formula  symmetry  measured  functional  remark  volume per atom [A^3/atom]
Sn2Si3Ge2C  Pm, #6  -  PET-OMat-S (machine-learned potential)  -  22
Cu3Ag7  P4/mmm, #123  -  r2SCAN  -  16
CrFrSe2  R3m, #160  -  r2SCAN  -  27
Ni2MnSr3O9  P-3m1, #164  -  PET-OMat-S (machine-learned potential)  -  12
Cu2SiSe3  Cmc21, #36  -  PBEsol  -  20
Au5Cu3Sc2Ca6  I4mm, #107  -  r2SCAN  -  22
Ni2RuY3  P4/mmm, #123  -  PBEsol  -  19
W3Mo2Ge2Si8  C2/m  -  PBEsol  -  14
In2CuTe4  P-42m, #111  -  MACE-MPA-0 (machine-learned potential)  doubtful: it relaxed to a cell whose proportions differ from the given one's by over 8%  34
Cs2YbCl4  I4/mmm  -  PBEsol  -  34
PbAgCuTe3  P1, #1  -  r2SCAN  -  32
Zn2IrTa  F-43m, #216  -  r2SCAN  -  15
BaCuCrS3  P21/m  -  SevenNet-0 (machine-learned potential)  -  21
ZnPdAgCa2  C2/c, #15  -  r2SCAN  -  22
VRbBr3  P63/mmc, #194  volume = 29.85 Å³/atom (diffraction)  r2SCAN  -  31
In2TlN3O6  C2, #5  -  r2SCAN  -  16
InAlN2  Cmmm, #65  -  PET-MAD-S 1.6 (machine-learned potential)  -  13
Ni3Co4  Immm, #71  -  r2SCAN  -  11
CaO (burnt lime)  -  volume = 13.91 Å³/atom (diffraction)  r2SCAN  -  14
Ga2Al6N6AsP  Cm  -  PBEsol  -  13
NiPt5Fe6  Immm, #71  -  EAM (force field)  -  12
SnHf3Se8  P2/m, #10  -  PET-MAD-S 1.6+D3(BJ) (machine-learned potential)  -  25
BiGaMg2N4  Pmc21, #26  -  optPBE-vdW  -  14
PdCrV2  Ama2, #40  -  SOGGA  doubtful  13